Calculated properties

When a neutral silver-on-iridium antisite defect in MgIrAgIn [F4̄3m] (32-atom cell) is calculated with r²SCAN, the average DOS within approximately ±0.4 eV of the Fermi level is 0.360 states/eV per atom.
We ran DFT-LDA on 1T-TaS₂ and found that its average DOS within approximately ±0.4 eV of the Fermi level is 0.472 states/eV per atom.
We ran HSE on a neutral vacant barium site in Ba₂SrAg₆ [P3̄1m] (27-atom cell) and found that its average DOS within approximately ±0.4 eV of the Fermi level is 0.322 states/eV per atom.
We ran GGA-PBEsol on Sr₂AgGeSi₂ [Fmmm] and found that its average DOS within approximately ±0.4 eV of the Fermi level is 0.248 states/eV per atom.
We ran r²SCAN on a neutral palladium-on-vanadium antisite defect (next to 4 Pd and 4 V) in V₂Pd [P4/nmm] (24-atom cell) and found that its average DOS within approximately ±0.4 eV of the Fermi level is 0.927 states/eV per atom.
When indium on the aluminum site in Sc₉ZrAl₂ [P4/mmm] (1 in 4) is calculated with r²SCAN, the average DOS within approximately ±0.4 eV of the Fermi level is 1.254 states/eV per atom.
We ran optB88-vdW on zinc on the magnesium site in Mg₂Rh₅B₂Ge [P4/mbm] (25% Zn) and found that its average DOS within approximately ±0.4 eV of the Fermi level is 0.239 states/eV per atom.
We ran r²SCAN+D3(BJ)-ATM on Cu substituting for Mg in MgIn8 [I4/mmm] (1 in 4) and found that its average DOS within approximately ±0.4 eV of the Fermi level is 0.423 states/eV per atom.
We ran BLYP on K₄Au₇Ge₂ [R3̄m] and found that its average DOS within approximately ±0.4 eV of the Fermi level is 0.235 states/eV per atom.
When titanium on the vanadium site (site 4 of 4) in V₁₅Rh [Pm3̄m] (1 in 30) is calculated with SOGGA, the average DOS within approximately ±0.4 eV of the Fermi level is 1.446 states/eV per atom.
We ran r²SCAN+D3(BJ) on lead on the tin site (next to 6 Se) in TaSn₂SSe₅ [P3m1] (1 in 8) and found that its average DOS within approximately ±0.4 eV of the Fermi level is 0.244 states/eV per atom.
When Cr₂Se₃ [P3̄1c] is calculated with r²SCAN, the average DOS within approximately ±0.4 eV of the Fermi level is 0.153 states/eV per atom, the DOS spin polarization near EF is 86.44 % and the maximum spin magnetic moment on a single atom is 3.153 μ_B. In experiments on Cr2Se3 (R-3), the ordered moment is 2.6 μB (for Cr, 6.5 K, quoted from the magnetic structure study of Adachi et al.).
We ran HSE12 on a neutral vacant copper site in CaCu₄In [F4̄3m] (24-atom cell) and found that its average DOS within approximately ±0.4 eV of the Fermi level is 0.290 states/eV per atom.
When Mn substituting for Ti (14-fold site) in Ti6CoGa2 [P-62m] (16.7% Mn) is calculated with GGA-PBEsol, the average DOS within approximately ±0.4 eV of the Fermi level is 1.010 states/eV per atom.
When a neutral vacant aluminum site (site 2 of 3) in Hf₂CoAl₈ [P4/mmm] (33-atom cell) is calculated with GGA-PBEsol, the average DOS within approximately ±0.4 eV of the Fermi level is 0.369 states/eV per atom.
We ran r²SCAN on a neutral vacant yttrium site in CsCl-type YAg (32-atom cell) and found that its average DOS within approximately ±0.4 eV of the Fermi level is 0.702 states/eV per atom.
When cadmium on the indium site (8-fold site) in Y₃In₄ [R3̄] (1 in 16) is calculated with GGA-PBEsol, the average DOS within approximately ±0.4 eV of the Fermi level is 0.633 states/eV per atom.
When a neutral P-on-Sc antisite (15-fold site) in Sc2Ni12P7 [P-6] (42-atom cell) is calculated with r²SCAN, the average DOS within approximately ±0.4 eV of the Fermi level is 0.493 states/eV per atom.
We ran TM on a neutral Al vacancy (8-fold site) in NbNi2Al3 [P4/mmm] (24-atom cell) and found that its average DOS within approximately ±0.4 eV of the Fermi level is 0.520 states/eV per atom.
We ran DFT-LDA on LaMn₂BSi₂ [P4/mmm] and found that its average DOS within approximately ±0.4 eV of the Fermi level is 0.641 states/eV per atom, its DOS spin polarization near EF is -18.41 % and its maximum spin magnetic moment on a single atom is 1.205 μ_B.
When SrMgZn2Ge2 [P-3m1] is calculated with r²SCAN, the average DOS within approximately ±0.4 eV of the Fermi level is 0.129 states/eV per atom.
We ran AM05 on germanium on the gallium site in La₃Ga₄Cl [I4/mcm] (1 in 16) and found that its average DOS within approximately ±0.4 eV of the Fermi level is 0.421 states/eV per atom.
When TaRh₃ [R3̄m] is calculated with HSE, the average DOS within approximately ±0.4 eV of the Fermi level is 0.458 states/eV per atom.
We ran GGA-PBEsol on a neutral Sn vacancy (next to 4 Si) in Sn2Si9C [P3m1] (36-atom cell) and found that its average DOS within approximately ±0.4 eV of the Fermi level is 0.166 states/eV per atom.